greenockite (CdS), pressurized to 1 GPa by PBEsol (remark: without LO-TO splitting) → top optical phonon 303 cm⁻¹ [lab value: CdS (F-43m): highest zone-centre phonon = 246 cm⁻¹ (film, 4.1 nm, 100 K, in situ resonant Raman)]
MgScGaSnN4 (Pm), +1.2% isotropic strain within the (100) plane by PW91 → energy relative to the unstrained cell 2.900 meV/atom, mean in-plane stress, positive in tension 2.608 GPa
RuCoNiSi6 (P3m1) by r²SCAN → density of states within about 0.2 eV of the Fermi level 0.324 states/eV per atom
AgInPCl (P3m1), +3% isotropic strain within the (10-10) plane by PBE → volume 28 Å³ per atom
ordered In0.5Ga0.25Al0.25Sb (Cm) by PBE → bulk modulus 41 GPa
Ba2YTaO6 (P4/mmm), at the lattice parameters of Ba2YBiO6 by LDA → theoretical smallest direct gap 2.712 eV [lab value: unstrained Ba2YTaO6 (Fm-3m): band gap = 4.6 eV (powder, diffuse reflectance)]
TaSiC2 (Pm) by MACE-MPA-0 (machine-learned potential) → energy of formation 0.0 eV per atom
ordered Hg0.25Zn0.75S0.5Se0.5 (P3m1) by PBEsol → elastic Debye temperature 248.7 K